When PtTe (R-3m) is measured, the highest zone-centre phonon is 185.1 cm⁻¹ (film, Raman). At the rVV10 level, PtTe (space group R-3m) (+1.2% uniaxial strain along [1-100]) (remark: without LO-TO splitting) shows a top zone-centre optical mode of 161 cm-1. According to MACE-MPA-0 (machine-learned potential), Ag3Si (space group No. 65) (remark: without LO-TO splitting) has a top zone-centre optical mode of 175 cm-1. At the DFT (PBEsol) level, CSi3 (space group No. 42) shows a DOS within ~0.2 eV of E_F of 0.266 states/eV per atom and a ⟨v_F⟩ of 6.317 10⁵ m/s. According to PET-OMat-S (machine-learned potential), Li2Ga2Se3Te (space group No. 5) has an atomic volume of 25.6 Å3/atom. According to r2SCAN meta-GGA, spinel CdIn2O4 (space group Fd-3m) (remark: without LO-TO splitting) has a top zone-centre optical mode of 602 cm-1. At the HSE06 hybrid DFT level, Ba2TlSbO6 (space group No. 87) shows a calculated E_g^dir of 1.642 eV. According to DFT (PBEsol), PbScO2F (space group P21/m) has an atomic volume of 15.4 Å3/atom. Measurements on Fe3O4 (Fd-3m) at ambient pressure find a volume of 10.58 Å³/atom (293 K, diffraction). According to DFT (PBEsol), Fe3O4 (space group Fd-3m) (at 5 GPa) has an atomic volume of 9.1 Å3/atom. According to MACE-MPA-0 (machine-learned potential), Ca2Pd3Ag (space group No. 166) has an atomic volume of 20.1 Å3/atom. At the DFT (PBEsol) level, Al3SbAs2 (space group No. 119) shows a bulk modulus B_0 of 65 GPa. According to r2SCAN meta-GGA, Mg5S2Te3 (space group I-4m2) (+5.4% shear strain between [110] and [001]) has an avg. NN distance r_NN of 2.626 Å, a shortest bond length from Mg to its first coordination sphere of 2.482 Å and a distance from Mg to its farthest first-shell neighbor of 2.791 Å. According to PET-MAD-S 1.6 (machine-learned potential), Zr2TiAu (space group No. 131) has an enthalpy of formation of -0.33 eV atom⁻¹.